Simulation summary

Q: What does PET-MAD-S 1.6 (machine-learned potential) give for ordered Zr0.25Ti1.75N in Amm2 (uniaxially strained by -3% along [001]) (remark: without LO-TO splitting)?
A: The highest phonon wavenumber at q = 0 (without LO–TO splitting) is 706 cm^-1.

Q: What does PET-MAD-S 1.6 (machine-learned potential) give for SrAl4 in I4/mmm (uniaxially strained by -1.5% along [001]) (remark: without LO-TO splitting)?
A: The highest phonon wavenumber at q = 0 (without LO–TO splitting) is 367 cm^-1.

Task: estimate the DFT (PBEsol) result for Cs2SiBrI5 in I4mm (remark: without LO-TO splitting).
Answer: highest phonon wavenumber at q = 0 (without LO–TO splitting) 311 cm^-1

Q: What does DFT (PBE) give for AgCu3O2 in R-3m (remark: without LO-TO splitting)?
A: The highest phonon wavenumber at q = 0 (without LO–TO splitting) is 601 cm^-1.

Q: What does DFT (PBEsol) give for RuSi2 in Fm-3m (remark: without LO-TO splitting)?
A: The highest phonon wavenumber at q = 0 (without LO–TO splitting) is 268 cm^-1.

Task: estimate the GFN1-xTB (tight binding) result for SiGe5 in I-4m2 (remark: without LO-TO splitting).
Answer: highest phonon wavenumber at q = 0 (without LO–TO splitting) 315 cm^-1

Task: estimate the PET-OMAD-S (machine-learned potential) result for Mg2Pd3O8 in P6_3mc (remark: without LO-TO splitting).
Answer: highest phonon wavenumber at q = 0 (without LO–TO splitting) 662 cm^-1

Task: estimate the DFT (PBE) result for rutile germanium(IV) oxide (uniaxially strained by +0.75% along [110]) (remark: without LO-TO splitting).
Answer: highest phonon wavenumber at q = 0 (without LO–TO splitting) 779 cm^-1
Experiment gives unstrained GeO2 (rutile, P42/mnm) a highest zone-centre phonon of 870 cm⁻¹ (single crystal, nonpolarized backscattering Raman).